When the (100) surface plane of Be2Zn3SSe4 (space group I-4m2, tetragonal) (7.6 Å slab) is calculated with HSE06 hybrid DFT, the calculated smallest direct gap is 3.185 eV. When Hg2ZnSTe2 (space group I-4m2, tetragonal) is calculated with HSE06 hybrid DFT, the calculated smallest direct gap is 0.543 eV and the m_h* (harmonic average over directions) is 0.123 mₑ. When TlTaSe3 (space group Pnma, orthorhombic) is calculated with DFT (PBEsol) (remark: doubtful: the gap is so narrow that the bands may be crossed or inverted), the calculated smallest direct gap is 0.151 eV. When the (100) surface of α-YSF (space group P4/nmm) (3.7 Å film) is calculated with r2SCAN+D3(BJ)+SOC, the calculated smallest direct gap is 3.785 eV. We ran HSE12 on the (001) surface of AgPbAsS3 (space group P21/c) (10.8 Å film) and found that its calculated smallest direct gap is 2.741 eV. We ran HSE06 hybrid DFT on ordered PbSe0.4Te0.6 (space group I4/mmm, tetragonal) and found that its calculated smallest direct gap is 0.884 eV. We ran HISS on the (101) surface plane of ordered In0.5Ga0.5Te (space group I4/mcm, tetragonal) (5.2 Å slab) and found that its calculated smallest direct gap is 0.867 eV. When the (11-20) surface of CaAuAs (space group P63mc) (4.4 Å film) is calculated with HISS, the calculated smallest direct gap is 1.432 eV. We ran r2SCAN meta-GGA on the (11-20) surface plane of HfZr2SiC4 (space group P3m1, trigonal) (3.4 Å slab) and found that its calculated smallest direct gap is 1.243 eV. When the (100) surface plane of ordered Hg0.75Zn0.25Te (space group I-42m, tetragonal) (12.8 Å slab) is calculated with r2SCAN meta-GGA, the calculated smallest direct gap is 1.240 eV. When the (010) surface plane of YTaN2O (space group Pmc21, orthorhombic) (12.2 Å slab) is calculated with r2SCAN+D3(BJ), the calculated smallest direct gap is 2.784 eV. Experimentally, bulk YTaN2O (alloy, Pnma) has a band gap of 2.1 eV (diffuse reflectance). When LaScNiP2 (space group P63mc) is calculated with HISS+SOC (remark: doubtful: the gap is so narrow that the bands may be crossed or inverted), the calculated smallest direct gap is 0.658 eV. We ran HISS on the (11-20) surface of YSeF (space group P63/mmc) (5.9 Å film) and found that its calculated smallest direct gap is 3.546 eV. When the (111) surface plane of ordered Mg2Si0.25Sn0.75 (space group Pm-3m, cubic) (3.8 Å slab) is calculated with HSE06 hybrid DFT, the calculated smallest direct gap is 0.817 eV. We ran HSE06 hybrid DFT on the (11-20) surface plane of CsY2TlSe4 (space group P-6m2, hexagonal) (8.3 Å slab) and found that its calculated smallest direct gap is 2.853 eV. When the (100) surface of CsLi2Sb (space group Pmmn) (4.8 Å film) is calculated with HISS+SOC, the calculated smallest direct gap is 1.688 eV. When the (110) surface plane of GaAlNAs (space group P2221, orthorhombic) (10.7 Å slab) is calculated with HSE06 hybrid DFT, the calculated smallest direct gap is 0.969 eV. We ran HSE06 hybrid DFT on the (100) surface plane of RbBaBr3 (space group Pmmn, orthorhombic) (7.3 Å slab) and found that its calculated smallest direct gap is 4.866 eV. When the (010) surface plane of Ba3Zn2P4 (space group C2/m, monoclinic) (8.6 Å slab) is calculated with HSE03, the calculated smallest direct gap is 0.595 eV. When the (11-20) surface plane of cadmium sulfide (space group R3m, rhombohedral) (6.2 Å slab) is calculated with HSE06 hybrid DFT, the calculated smallest direct gap is 2.916 eV. Experiment gives bulk CdS (P63mc) a band gap of 2.58 eV (at 1.3 K). We ran DFT (PBEsol) on the (110) surface plane of Rb2PdF3Cl (space group Amm2, orthorhombic) (5.3 Å slab) and found that its calculated smallest direct gap is 1.592 eV. We ran DFT (PBEsol) on the (010) surface of BaC2 (space group C2/c) (7.1 Å film) (remark: doubtful: the cells may differ in a second way, such as a distortion that only some of them made, so their differences needn't come from the stated change) and found that its calculated smallest direct gap is 1.770 eV. When the (110) surface of Fr2NaInF6 (space group Fm-3m) (9.5 Å film) is calculated with HISS, the calculated smallest direct gap is 7.756 eV. We ran HSE06 hybrid DFT on the (11-20) surface plane of CsIrS2 (space group P63/mmc, hexagonal) (7.5 Å slab) and found that its calculated smallest direct gap is 1.514 eV. We ran r2SCAN meta-GGA on the (001) surface plane of W2RuSe4 (space group P-1, triclinic) (13.4 Å slab) and found that its calculated smallest direct gap is 0.555 eV. When the (100) surface plane of zinc oxide (space group Pbca, orthorhombic) (8.2 Å slab) is calculated with HSEsol, the calculated smallest direct gap is 2.838 eV. Measurements on bulk ZnO (P63mc) find a band gap of 3.2 eV (bulk). We ran DFT (PBEsol) on sodium tetrafluoroaluminate (space group Cmcm, orthorhombic) and found that its calculated smallest direct gap is 6.742 eV. We ran WC on the (100) surface plane of ordered InP0.2As0.8 (space group Imm2, orthorhombic) (6.4 Å slab) and found that its calculated smallest direct gap is 0.763 eV. When a sheet of In2Ga2S3Se (space group Cm) (1 layer) is calculated with HSE06@PBE, the calculated smallest direct gap is 2.879 eV. We ran HSE06 hybrid DFT on the (010) surface of CsRbPb2Bi2 (space group Imm2) (10.5 Å film) and found that its calculated smallest direct gap is 0.805 eV. When an atomically thin sheet of TaWReS6 (space group Cm, monoclinic) (1-layer-thick film) is calculated with HSE12s+SOC, the calculated smallest direct gap is 1.489 eV. We ran HSE06 hybrid DFT on the (11-20) surface of Rb4SeTe (space group R-3m) (11.6 Å film) and found that its calculated smallest direct gap is 2.300 eV.